{"compound": "intermetallic Mn2Co(001) surface", "space_group": "Cmcm", "method": "r2SCAN meta-GGA", "work function Φ [eV]": 3.8}
{"compound": "chalcopyrite zinc germanium phosphide", "space_group": "I-42d", "measured": "volume = 20.05 Å³/atom (diffraction)", "method": "r2SCAN meta-GGA", "volume [Å³ per atom]": 20}
{"compound": "Gd2MoO6", "space_group": "P212121", "system": "temperature: 300", "method": "HSE06 hybrid DFT", "Γ_4ph/Γ_total of heat-carrying modes (300 K, BTE, HSE06) [%]": 4.0, "thermal-conductivity-weighted median phonon mean free path at 300 K from HSE06 BTE calculations [nm]": 40.3}
{"compound": "intermetallic Nd4Rh2Hg5(001) surface", "space_group": "P2/m", "method": "r2SCAN meta-GGA", "work function Φ [eV]": 3.4}
{"compound": "Ni4Si", "space_group": "Cmmm", "method": "r2SCAN meta-GGA", "bulk modulus B [GPa]": 230}
{"compound": "Ba2Pd(AsO4)2", "space_group": "C2/m", "method": "HSE06 hybrid DFT", "theoretical smallest valence-to-conduction band separation at the same k-point [eV]": 3.67}
{"compound": "NdMo6S8", "space_group": "R-3", "system": "wavelength: 633, thickness: 10", "method": "r²SCAN+rVV10, for the best-conducting or the mean polarisation", "remark": "above a zero of ε1 at 0.53 eV that is too damped to count", "ħω_p of the lowest plasmon (most conductive polarisation or polarisation average) [eV]": 20.50}
{"compound": "CaV2O(PO4)2", "space_group": "Pnma", "method": "r²SCAN+U", "remark": "the magnetic order is undecided", "magnetic moment [μB/atom]": 0.3}
{"compound": "orthorhombic nickel arsenate", "system": "temperature: 300, grain: 50", "method": "Boltzmann equation in PBEsol", "mean relative phonon linewidth at 300 K (BTE, PBEsol) [%]": 1.40, "relative contribution of phonon coherences to the lattice thermal conductivity at 300 K (BTE, PBEsol) [%]": 3.00}
{"compound": "Ba3Lu4O9 (barium lutetium oxide)", "space_group": "R3", "measured": "band gap = 5.64 eV (powder, diffuse reflectance)", "method": "HSE06 hybrid DFT", "theoretical smallest valence-to-conduction band separation at the same k-point [eV]": 5.00}
{"compound": "Zr3Al3C5 (zirconium aluminum carbide)", "space_group": "P6_3/mmc", "method": "DFT (PBEsol)", "formation enthalpy [eV/atom]": -0.6}
{"compound": "beta-mercury sulfide", "space_group": "F-43m", "measured": "volume = 25.05 Å³/atom (diffraction)", "method": "B3LYP", "volume [Å³ per atom]": 28}